First-principles data

Crystal	Symmetry	System	experiment	Method	Remark	Result
cubic WO3	-	[001] axis strained uniaxially by -3%	unstrained WO3 (P21/c): electron mass = 0.9 m_e (298 K, approximate value)	vdW-DF-cx	doubtful	effective mass of electrons 0.22 mₑ
K2TaSbO6	Fm-3m	-	-	r2SCAN	doubtful	hole effective mass (harmonic mean over directions) 1.350 mₑ
LaYAl2O6	R32	+1% uniaxial strain along [0001]	-	RPBE	-	calculated lowest direct bandgap 4.667 eV
Te	Pm-3m	4.5 GPa	Te (hexagonal, P3121) at ambient pressure: band gap = 0.33 eV	r2SCAN	-	calculated band gap 0.00 eV
Ba3IrMn2O9	R3m	-	-	PBE	doubtful: it includes the strain energy of another functional's geometry	E_form -2.05 eV/atom
ordered Sc0.5Al0.5N	P3m1	constrained to the InAlN2 lattice	-	PBE	without LO-TO splitting	maximum zone-center phonon frequency (no LO-TO splitting) 616 cm^-1
InGaSSe	R3m	+1.5% uniaxial strain along [11-20]	-	PBE+D3(BJ)	-	frequency of the lowest Γ-point optical mode (negative values denote imaginary frequencies) 48.65 cm^-1
zinc-blende GaSb	F-43m	on the lattice of GaBi	GaSb (F-43m): highest zone-centre phonon = 226 cm⁻¹ (by Raman scattering, on a bulk sample)	PBE	without LO-TO splitting	maximum zone-center phonon frequency (no LO-TO splitting) 183 cm^-1
Pb4S2SeTe	Cmmm	-	-	PET-OMAD-S (machine-learned potential)	-	atomic volume 28.5 Å3/atom
Cs4BaNi3F12	R-3m	-	-	PBE+U	-	cell length a 6.447 angstrom; c-axis length 32.00 angstrom
Si3C2Sn	P3m1	at 6 GPa	-	LAK	-	mean density of states in a window of roughly ±0.2 eV centred on EF 0.254 states/eV per atom
VPd3	Pm-3m	-	-	RPBE	not the ground state	E_form -0.23 eV/atom